Calculated properties

Task: estimate the r²SCAN result for Bi2 O7 Si2 [P21/m].
Answer: mean atomic volume 13.9 Å^3/atom

Q: What does r²SCAN+U give for Ba1 Cl5 Mn1 [Pmmm]?
A: The mean atomic volume is 34.2 Å^3/atom.

Task: estimate the r²SCAN+rVV10 result for alpha-argentic fluoride.
Answer: mean atomic volume 13.6 Å^3/atom
Measurements on it find a volume of 13.59 Å³/atom (diffraction).

Task: estimate the r²SCAN result for Ni2 Pd3 Sr1 [P6/mmm].
Answer: mean atomic volume 17.0 Å^3/atom

Task: estimate the r²SCAN result for Ge1 Na2 O2 Te1 [Cmc21].
Answer: mean atomic volume 19.7 Å^3/atom

Task: estimate the PBE result for As4 Ge3 O12 [R3].
Answer: mean atomic volume 25.9 Å^3/atom

Q: What does PBE give for K1 Te2 Tl1 [I4/mcm]?
A: The mean atomic volume is 36.8 Å^3/atom.

Q: What does HSE06 give for barium hexafluorohafnate [P-31c]?
A: The mean atomic volume is 23.8 Å^3/atom.

Task: estimate the r²SCAN+U result for La1 O4 Sc1 Sr1 [Cmc21].
Answer: mean atomic volume 14.8 Å^3/atom

Q: What does r²SCAN give for Ag1 Pb1 Y1 [P-62m]?
A: The mean atomic volume is 24.6 Å^3/atom.

Q: What does r²SCAN give for Ca1 I2 N2 Sr3 [Cm]?
A: The mean atomic volume is 26.0 Å^3/atom.

Task: estimate the HSEsol result for Tl2Cu2SnS4 [C222].
Answer: mean atomic volume 22.0 Å^3/atom
Experiment gives Tl2Cu2SnS4 (Ibam) a volume of 22.58 Å³/atom (175 K, diffraction).

Q: What does r²SCAN give for Au1 Gd1 Si1 [P-6m2]?
A: The mean atomic volume is 21.2 Å^3/atom.

Q: What does r²SCAN give for C1 Ca1 Y2 [P63/mmc]?
A: The mean atomic volume is 27.5 Å^3/atom.

Q: What does r²SCAN give for C1 Co2 Ge1 La1 [Cmcm]?
A: The mean atomic volume is 14.8 Å^3/atom.

Task: estimate the r²SCAN result for Hf2Ti3Os [P3112].
Answer: mean atomic volume 17.8 Å^3/atom